Calculated properties

- Ta2Si3C5 [R3m]: GGA-PBEsol formation enthalpy 0.0 eV per atom
- YCo₄B [#191], spins ferromagnetic: GGA-PBEsol formation enthalpy -0.3 eV per atom
- ScGe₂SbSe₅ [#156]: r2SCAN+rVV10 formation enthalpy -0.7 eV per atom
- Hf₃Zr₂N₅ [#12]: r²SCAN formation enthalpy -2.0 eV per atom
- In₄SeS₃ [#156]: PBEsol+D3(BJ) (remark: doubtful: it includes the strain energy of another functional's geometry) formation enthalpy -0.5 eV per atom
- gallium telluride (GaTe) [#186]: r2SCAN+rVV10 formation enthalpy -0.4 eV per atom; vs measured: GaTe (C2/m): formation enthalpy -78.8 kJ/mol (298 K, calorimetry)
- Lu₄NiCd [#216]: SevenNet-0 (machine-learned potential) formation enthalpy -0.3 eV per atom
- W6PtAg [Pm-3]: revPBE (remark: doubtful: it includes the strain energy of another functional's geometry) formation enthalpy 0.3 eV per atom
- Ag₂CdTl [#25]: r2SCAN+D3(BJ) (remark: doubtful: it includes the strain energy of another functional's geometry) formation enthalpy 0.1 eV per atom
- Ti4C3N [Pm-3m]: MACE-MPA-0 (machine-learned potential) formation enthalpy -1.1 eV per atom
- cubic silver(I) oxide [#224]: DFT-LDA formation enthalpy -0.2 eV per atom; vs measured: formation enthalpy -31 kJ/mol (298 K, Kubaschewski thermochemical tables)
- HgV₂S₄ [#227]: DFT-LDA (remark: doubtful: it includes the strain energy of another functional's geometry) formation enthalpy -0.8 eV per atom
- Pt₅PdGe₂Si [#38]: r2SCAN+rVV10 (remark: doubtful: it includes the strain energy of another functional's geometry) formation enthalpy -0.5 eV per atom
- InAl₂Sb₃ [#156]: GGA-PBE (remark: doubtful: it includes the strain energy of another functional's geometry) formation enthalpy 0.2 eV per atom
- Ba₂RuTaO₆ [#225]: DFT-LDA (remark: doubtful: it includes the strain energy of another functional's geometry) formation enthalpy -2.9 eV per atom
- WSn2 [P6222]: TPSS (remark: doubtful: it includes the strain energy of another functional's geometry) formation enthalpy 0.4 eV per atom
- SbBN₂ [#187]: r²SCAN (remark: doubtful: it includes the strain energy of another functional's geometry) formation enthalpy 1.5 eV per atom
- AlSc₂N₃ [#139]: GGA-PBE formation enthalpy -1.6 eV per atom
- PtSTe [P-6m2]: DFT-LDA (remark: doubtful: it includes the strain energy of another functional's geometry) formation enthalpy 0.0 eV per atom
- L12 PdCu₃ [#221], started as Pm-3m: r²SCAN (remark: doubtful: it includes the strain energy of another functional's geometry) formation enthalpy -0.1 eV per atom
- PbSi₅C₆ [#156]: r²SCAN (remark: doubtful: it includes the strain energy of another functional's geometry) formation enthalpy 0.1 eV per atom
- GaInN2 [Cm]: PBEsol+D3(BJ) (remark: doubtful: it includes the strain energy of another functional's geometry) formation enthalpy -0.3 eV per atom
- Sc₅RuN₆ [#164]: AM05 (remark: doubtful: it includes the strain energy of another functional's geometry) formation enthalpy -1.8 eV per atom
- BaSr2Zr3O9 [P-3m1]: MACE-MPA-0+D3(BJ) (machine-learned potential) formation enthalpy -3.4 eV per atom
- zirconium titanate (ZrTiO₄) [#30]: SevenNet-0 (machine-learned potential) formation enthalpy -3.2 eV per atom; vs measured: ZrTiO4 (Pbcn): formation enthalpy -3.4964 eV/atom (298 K)
- Sr₃Nb₂ZrO₉ [#164]: WC formation enthalpy -3.2 eV per atom
- MnBN2 [P-6m2]: rev-vdW-DF2 formation enthalpy -0.1 eV per atom
- RhRu₂Ni [#156]: PET-OMat-S (machine-learned potential) formation enthalpy 0.0 eV per atom
- Na₂Au [#140]: AM05 formation enthalpy -0.2 eV per atom
- Na2YTe2F [Cmmm]: PET-MAD-S 1.6 (machine-learned potential) formation enthalpy -1.9 eV per atom
- MgScLuGe2 [Cmmm]: GGA-PBE (remark: doubtful: it includes the strain energy of another functional's geometry) formation enthalpy -0.7 eV per atom
- A-site-ordered spinel CuInCr₄S₈: GGA-PBE formation enthalpy -0.7 eV per atom